compound, symmetry, case, method, result, measured
PtNi, Pm, -, DFT (r2SCAN), formation energy per atom -0.08 eV per atom, "PtNi (P4/mmm): formation enthalpy -19 kJ/mol (298 K, calorimetry)"
Cd7Sb2Te4, C2/c, (106)-oriented surface, r2SCAN+rVV10, surface formation energy 0.39 J/m², -
Bi2PdRh, P-3m1, (02-21)-oriented surface, r2SCAN+rVV10, work function Φ 4.34 eV, -
In2CuKS4, I-42m, -, DFT-PBEsol, density ρ 3.81 g/cm^3; E_hull (compound itself excluded from the hull) 130 meV/atom, -
Hf2LuB6, R-3m, -, DFT (r2SCAN), incompressibility 232 GPa, -
chalcopyrite InLiSe2, I-42d, -, DFT (r2SCAN), density ρ 4.41 g/cm^3; E_hull (compound itself excluded from the hull) -72 meV/atom; atomization energy per atom 3.31 eV per atom, "InLiSe2 (orthorhombic, Pna21): density 4.47 g/cm³"
PtNi8Sc3, R3m, -, DFT (r2SCAN), incompressibility 169 GPa, -
Ag4NiO, I4/mmm, -, DFT (r2SCAN), modulus of elasticity in shear 26 GPa; Young's modulus E 73 GPa, -
HfCd2PbO6, R3, -, DFT (r2SCAN), density ρ 8.64 g/cm^3; E_hull (compound itself excluded from the hull) 48 meV/atom; atomization energy per atom 4.75 eV per atom, -
PdS2O7, Cmcm, (010)-oriented surface, r2SCAN+rVV10, surface formation energy 0.19 J/m², -
Pt2TiMg, I4/mmm, (213)-oriented surface, DFT (r2SCAN), work function Φ 4.12 eV, -
ZnNiCo, P-3m1, -, DFT (r2SCAN), modulus of elasticity in shear 73 GPa; Young's modulus E 190 GPa, -
Bi4Te5S, Cm, -, vdW-DF-cx, density ρ 7.66 g/cm^3; E_hull (compound itself excluded from the hull) 26 meV/atom, -
Ni2Y2O7, Fd-3m, "(110)-oriented surface, ISPIN = 1", DFT (r2SCAN), surface formation energy 2.03 J/m², -
CoLaGe, P213, "(110)-oriented surface, ISPIN = 1", DFT (r2SCAN), work function Φ 2.73 eV, -
hydroxylherderite (CaBePO5H), -, -, DFT (r2SCAN), modulus of elasticity in shear 57 GPa; Young's modulus E 143 GPa, -